Within PBEsol, Hf3ZrO8 in R-3m (at 15 GPa) is found to have a volume of 10 Å³/atom.

TlVBr6 in F-43m was studied in LDA+U, where its volume equals 29 Å³/atom.

Within r2SCAN+D3(BJ), SO3 in P21/c (+3% biaxial strain in the (001) plane) is found to have a volume of 13 Å³/atom. In experiments on unstrained SO3 (P21/c), the volume is 13.78 Å³/atom (diffraction).

Within MACE-MPA-0 (machine-learned potential), IrSi in Pmmn is found to have a volume of 14 Å³/atom. In experiments on IrSi (Pnma), the volume is 13.99 Å³/atom (diffraction).